Formula; Space group; Case; expt.; Functional; Remark; Volume [Å³/atom]
O8P2RbTa; C2/m; +1% strain applied along the [001] axis; -; PBEsol; -; 16.2
La2O5Si; C2/c; +1.5% equibiaxial strain in (001); -; PBEsol; -; 16.4
Co3FePt3; R3m; -; -; MACE-MPA-0 (machine-learned potential); -; 13.5
Ni2GaS3; Cm; -; -; PBEsol; -; 16.1
Bi2CaO6Ti; R3; under 16 GPa; -; r²SCAN; -; 12.3
BaAg2Ga3; P6/mmm; -; -; HSE06; -; 21.9
Ca2Ge2Ni; C2/m; -; -; MACE-MPA-0 (machine-learned potential); -; 21.0
H6Mg2Ru; Fm-3m; -; -; PBEsol; -; 7.9
BrCsF6; R-3m; -; BrCsF6 (R-3): volume = 17.48 Å³/atom (diffraction); PBEsol+D3(BJ); -; 17.5
PdTa3; Cmcm; -; -; PBEsol; -; 16.8
AuBiF6; Fm-3m; -; -; r²SCAN; -; 20.3
SiO2; C2/m; -; SiO2 (P3121): volume = 12.58 Å³/atom (diffraction); r²SCAN; -; 8.2
HfSnTe4; P-3m1; -; -; r2SCAN+D3(BJ); -; 31.9
Ni3AgCuIn3; Pmm2; -; -; SevenNet-0 (machine-learned potential); doubtful: it relaxed to a cell whose proportions differ from the given one's by over 8%; 16.3
Ga3InPSb3; Amm2; +1.5% equibiaxial strain in (100); -; PBEsol; -; 28.3
IrMo12Rh3; Fm-3; -; -; r²SCAN; -; 15.3